{"formula": "tetragonal In2Mn3Re3C2", "sg": "P-4m2, #115", "xc": "DFT-PBEsol", "remark": "not the ground state; without LO-TO splitting", "maximum zone-center phonon frequency (no LO-TO splitting) [cm^-1]": 724}
{"formula": "α-quartz SiO2", "sg": "P3221, #154", "xc": "DFT-PBE", "remark": "without LO-TO splitting", "maximum zone-center phonon frequency (no LO-TO splitting) [cm^-1]": 1130, "measured": "highest zone-centre phonon 1157 cm⁻¹ (1.5 K, infrared reflectivity fit)"}
{"formula": "tetragonal AlInN2", "sg": "P4/mmm, #123", "xc": "DFT-PBEsol", "remark": "without LO-TO splitting", "maximum zone-center phonon frequency (no LO-TO splitting) [cm^-1]": 627}
{"formula": "tetragonal BiYSbO4Br", "sg": "I4/mmm, #139", "case": "+1.5% biaxial strain in the (001) plane", "xc": "PET-OMat-S (machine-learned potential)", "remark": "without LO-TO splitting", "maximum zone-center phonon frequency (no LO-TO splitting) [cm^-1]": 522}
{"formula": "trigonal TiO2", "sg": "P3221, #154", "case": "-0.8% biaxial strain in the (0001) plane", "xc": "Buckingham (force field)", "remark": "without LO-TO splitting", "maximum zone-center phonon frequency (no LO-TO splitting) [cm^-1]": 927, "measured": "unstrained TiO2 (P42/mnm): highest zone-centre phonon 828 cm⁻¹ (300 K, polarised Raman)"}
{"formula": "cubic MoAl2", "sg": "Fm-3m, #225", "xc": "DFT (LDA)", "remark": "without LO-TO splitting", "maximum zone-center phonon frequency (no LO-TO splitting) [cm^-1]": 290}
{"formula": "CoSe", "sg": "P63/mmc", "case": "at 1.5 GPa", "xc": "PET-OMat-S (machine-learned potential)", "remark": "without LO-TO splitting", "maximum zone-center phonon frequency (no LO-TO splitting) [cm^-1]": 230}
{"formula": "HfNbRu2Mo4", "sg": "P4/mmm", "xc": "SevenNet-0 (machine-learned potential)", "remark": "without LO-TO splitting", "maximum zone-center phonon frequency (no LO-TO splitting) [cm^-1]": 196}
{"formula": "Al3NPAs", "sg": "P3m1", "case": "-1% biaxial strain in the (0001) plane", "xc": "DFT-PBEsol", "remark": "without LO-TO splitting", "maximum zone-center phonon frequency (no LO-TO splitting) [cm^-1]": 666}
{"formula": "graphite (C)", "sg": "P63/mmc", "xc": "DFT (LDA)", "remark": "without LO-TO splitting", "maximum zone-center phonon frequency (no LO-TO splitting) [cm^-1]": 1561, "measured": "highest zone-centre phonon 1338 cm⁻¹ (polycrystal, UV Raman)"}
{"formula": "orthorhombic NiPdCoMn", "sg": "Pmmm, #47", "xc": "MACE-MPA-0 (machine-learned potential)", "remark": "without LO-TO splitting", "maximum zone-center phonon frequency (no LO-TO splitting) [cm^-1]": 229}
{"formula": "cubic Sn3ScGe4", "sg": "Pm-3m, #221", "xc": "MACE-MPA-0 (machine-learned potential)", "remark": "without LO-TO splitting", "maximum zone-center phonon frequency (no LO-TO splitting) [cm^-1]": 175}
{"formula": "cubic BiRbO3", "sg": "Pm-3m, #221", "xc": "DFT-PBEsol", "remark": "without LO-TO splitting", "maximum zone-center phonon frequency (no LO-TO splitting) [cm^-1]": 499}
{"formula": "hexagonal SiGe", "sg": "P-6m2, #187", "case": "+2.4% biaxial strain in the (10-10) plane, other dimensions held", "xc": "GFN1-xTB (tight binding)", "remark": "without LO-TO splitting", "maximum zone-center phonon frequency (no LO-TO splitting) [cm^-1]": 398, "measured": "Si0.5Ge0.5 (diamond-type random alloy, Fd-3m): highest zone-centre phonon 490 cm⁻¹ (film, 300 K, Raman scattering)"}
{"formula": "zinc-blende GaAs", "case": "+2.25% shear strain between [110] and [001]", "xc": "optB88-vdW", "remark": "without LO-TO splitting", "maximum zone-center phonon frequency (no LO-TO splitting) [cm^-1]": 257, "measured": "unstrained GaAs (F-43m): highest zone-centre phonon 268.2 cm⁻¹ (far-infrared ellipsometry)"}
{"formula": "AlBN2", "sg": "R3m", "xc": "DFT-PBE", "remark": "without LO-TO splitting", "maximum zone-center phonon frequency (no LO-TO splitting) [cm^-1]": 1006}
{"formula": "trigonal Cd2CaAs2", "sg": "P-3m1, #164", "xc": "DFT-r2SCAN", "remark": "without LO-TO splitting", "maximum zone-center phonon frequency (no LO-TO splitting) [cm^-1]": 188}
{"formula": "antifluorite K2Te", "case": "+3.6% shear strain between [001] and [110]", "xc": "DFT-PBE", "remark": "without LO-TO splitting", "maximum zone-center phonon frequency (no LO-TO splitting) [cm^-1]": 108}
{"formula": "theta-Al2O3", "case": "+0.5% uniaxial strain along [010]", "xc": "DFT-PBE", "remark": "without LO-TO splitting", "maximum zone-center phonon frequency (no LO-TO splitting) [cm^-1]": 801, "measured": "unstrained Al2O3 (corundum, R-3c): highest zone-centre phonon 751 cm⁻¹ (ceramic, Raman backscattering)"}
{"formula": "rhombohedral ZnHgSTe", "sg": "R3m, #160", "case": "at 8 GPa", "xc": "PET-MAD-S 1.6 (machine-learned potential)", "remark": "without LO-TO splitting", "maximum zone-center phonon frequency (no LO-TO splitting) [cm^-1]": 340}
{"formula": "orthorhombic Fe2SrOS2", "sg": "Pmmn, #59", "xc": "SevenNet-0 (machine-learned potential)", "remark": "without LO-TO splitting", "maximum zone-center phonon frequency (no LO-TO splitting) [cm^-1]": 530}
{"formula": "cubic BiCuK2Br6", "sg": "Fm-3m, #225", "case": "at 1 GPa", "xc": "PET-MAD-S 1.6 (machine-learned potential)", "remark": "without LO-TO splitting", "maximum zone-center phonon frequency (no LO-TO splitting) [cm^-1]": 204}
{"formula": "WSSe", "case": "freestanding sheet", "xc": "CHGNet 0.3.0 (machine-learned potential)", "remark": "without LO-TO splitting", "maximum zone-center phonon frequency (no LO-TO splitting) [cm^-1]": 392}
{"formula": "L12-ordered PtFe3", "case": "at 6 GPa", "xc": "MACE-MPA-0 (machine-learned potential)", "remark": "without LO-TO splitting", "maximum zone-center phonon frequency (no LO-TO splitting) [cm^-1]": 227}